DFT results

- rhombohedral F6KPt in R-3: r²SCAN lattice parameter along the a axis 7.372 angstrom, c-axis lattice parameter 7.283 angstrom, crystal density 5.059 g/cm³, mean nearest-neighbor separation 2.014 angstrom; vs experiment: a = 7.45 Å (powder XRD)
- SrZn3Ga in I4mm: r²SCAN lattice parameter along the a axis 4.348 angstrom, c-axis lattice parameter 10.62 angstrom, crystal density 5.848 g/cm³, mean nearest-neighbor separation 2.721 angstrom
- monoclinic ClI2Rh in C2/m: HSE06+D3 lattice parameter along the a axis 6.672 angstrom, unit-cell parameter b 11.11 angstrom, c-axis lattice parameter 6.865 angstrom, crystal density 5.360 g/cm³, mean nearest-neighbor separation 2.501 angstrom, conventional unit cell angle β 107.2 deg
- rhombohedral AsBiSe3 in R3m, at 3 gigapascals: r2SCAN+D3(BJ) lattice parameter along the a axis 3.899 angstrom, c-axis lattice parameter 27.55 angstrom, crystal density 7.152 g/cm³, mean nearest-neighbor separation 2.734 angstrom, distance from selenium to the closest atom in its first coordination shell 2.629 angstrom, longest Se–neighbour distance in the first coordination sphere 3.006 angstrom
- monoclinic Cl6HgPt in C2/m: HSE06+D3 lattice parameter along the a axis 6.439 angstrom, unit-cell parameter b 10.65 angstrom, c-axis lattice parameter 6.359 angstrom, crystal density 4.929 g/cm³, mean nearest-neighbor separation 2.349 angstrom, conventional unit cell angle β 109.9 deg
- hexagonal HfTe2 in P63mc, at 3 gigapascals: r2SCAN+D3(BJ) lattice parameter along the a axis 3.889 angstrom, c-axis lattice parameter 13.12 angstrom, crystal density 8.383 g/cm³, mean nearest-neighbor separation 2.851 angstrom, distance from hafnium to the closest atom in its first coordination shell 2.848 angstrom, longest Hf–neighbour distance in the first coordination sphere 2.857 angstrom
- 1T-Se2Zr: r2SCAN+D3(BJ) lattice parameter along the a axis 3.785 angstrom, c-axis lattice parameter 6.170 angstrom, crystal density 5.404 g/cm³, mean nearest-neighbor separation 2.689 angstrom, mean nearest-neighbour (NN) distance of selenium for a coordination number of 3 2.689 angstrom; vs experiment: a = 3.773 Å (CdI2 type), density = 5.47 g/cm³
- rhombohedral In2SSc2 in R-3m, [11-20] axis strained uniaxially by -1%: r²SCAN lattice parameter along the a axis 3.528 angstrom, c-axis lattice parameter 31.49 angstrom, crystal density 5.193 g/cm³, mean nearest-neighbor separation 2.643 angstrom, distance from scandium to the closest atom in its first coordination shell 2.525 angstrom, longest Sc–neighbour distance in the first coordination sphere 2.531 angstrom
- orthorhombic AsMo2P in Pmc21: r²SCAN lattice parameter along the a axis 3.317 angstrom, unit-cell parameter b 6.331 angstrom, c-axis lattice parameter 5.873 angstrom, crystal density 8.017 g/cm³, mean nearest-neighbor separation 2.482 angstrom
- orthorhombic NbNi2 in Immm, biaxially strained by +2.4% in the (001) plane: r²SCAN lattice parameter along the a axis 2.872 angstrom, unit-cell parameter b 3.572 angstrom, c-axis lattice parameter 7.735 angstrom, crystal density 8.803 g/cm³, mean nearest-neighbor separation 2.555 angstrom, distance from nickel to the closest atom in its first coordination shell 2.555 angstrom
- rhombohedral BrH3O in R3m: HSE06+D3 lattice parameter along the a axis 5.036 angstrom, crystal density 2.397 g/cm³, mean nearest-neighbor separation 1.224 angstrom; vs experiment: a = 5.058 Å (single crystal, 91 K, hexagonal axes, X-ray diffraction), density = 2.497 g/cm³ (single crystal, 91 K, X-ray density, X-ray diffraction)
- trigonal Ga2NP in P3m1: GGA-PBEsol lattice parameter along the a axis 3.503 angstrom, c-axis lattice parameter 5.842 angstrom, crystal density 4.933 g/cm³, mean nearest-neighbor separation 2.064 angstrom, distance from gallium to the closest atom in its first coordination shell 1.955 angstrom, longest Ga–neighbour distance in the first coordination sphere 2.355 angstrom